Within hybrid DFT (HSE06), LiAs5O12 (P21/m) is found to have a density of 4.79 g/cm³.
Within vdW-DF-cx, KNSn (P6₃mc) is found to have a magnetic moment of 0.00 μB per atom.
Be₅Sc₄Si₃ (Pmm2) was studied in DFT-PBE, where its formation energy equals -0.46 eV per atom.
Within r2SCAN+U, AgF₈W (P2₁) is found to have a formation energy of -2.33 eV per atom.
Within DFT (r2SCAN), HfNa₂Se₃ (C2/m) is found to have a formation energy of -1.54 eV per atom.
BiK (P2₁/c) was studied in hybrid DFT (HSE06), where its theoretical least direct gap equals 0.85 eV.
Within r2SCAN+U, CrO₄Sc (I4₁/amd) is found to have a formation energy of -2.65 eV per atom.
Within DFT (r2SCAN), CsF₃Pd (P6₃/mmc) is found to have a volume of 17.4 Å³ per atom.
Se₄Tl₃V (I4̄3m) was studied in DFT (r2SCAN), where its density equals 6.79 g/cm³, its energy above competing phases equals -64 meV/atom and its cohesive energy equals 3.29 eV/atom.
La₄NiPtSb₄ (P6̄m2) was studied in DFT (r2SCAN), where its formation energy equals -1.29 eV per atom.
Co₅Pt₁₁Sn₂ (Cmmm) was studied in DFT-PBE, where its magnetic moment equals 0.26 μB per atom.
Within r2SCAN+rVV10, O₅V₂ (Fdd2) is found to have a volume of 16.0 Å³ per atom. In experiments on O5V2 (Pmmn), the volume is 12.80 Å³/atom (292 K, diffraction).
Within DFT-PBE, BBe₂NO₂ (R3m) is found to have a volume of 6.6 Å³ per atom.
CdO₃Si (R3̄) was studied in DFT (r2SCAN), where its bulk modulus equals 196 GPa.
Within DFT-PBE, YNi2 (Fd-3m) (no spin) is found to have a density of 7.38 g/cm³, a cohesive energy of 5.00 eV/atom and a states at Fermi level of 0.44 per eV per atom.
Within r2SCAN+rVV10, BeMn₂Ni (P4mm) (remark: the magnetic order is undecided) is found to have a largest atomic moment of 3.52 μB, a magnetisation of 0.25 T and a size of the spin polarisation at Fermi level of 28 %.
Within hybrid DFT (HSE06), TlCaBr3 (R3c) is found to have a theoretical band gap of 4.98 eV.
Ca₃NpSi₄ (Pmm2) was studied in DFT (r2SCAN), where its theoretical band gap equals 0.00 eV.
GeS₂ (Fdd2) was studied in HSEsol, where its volume equals 27.5 Å³ per atom. As measured, GeS2 (Fdd2) has a volume of 24.82 Å³/atom (diffraction).
Ru₂Si₂Sm (I4/mmm) was studied in DFT (r2SCAN), where its volume equals 16.9 Å³ per atom.
Within r2SCAN+rVV10, Ge2As4Te3 (P-3m1) is found to have a magnetic moment of 0.00 μB per atom.
Within the learned potential PET-OMATPES, at its own relaxed structure and not DFT's, Mn2O6H5 (P1) is found to have a volume in a learned potential, at its own relaxed structure of 7.31 Å³ per atom, a formation energy in a learned potential, at its own relaxed structures of -1.420 eV per atom and an energy above rivals in a learned potential, at its own relaxed structures of 47 meV per atom.
Within r2SCAN+rVV10, I₃KrMo (P6̄m2) is found to have a formation energy of -0.32 eV per atom.
Within hybrid DFT (HSE06), CuLiS (Fddd) is found to have a theoretical band gap of 2.66 eV. When CuLiS (phase not stated) is measured, the optical gap is 2.0 eV (assuming indirect transition, sputtered film, optical transmission and reflection).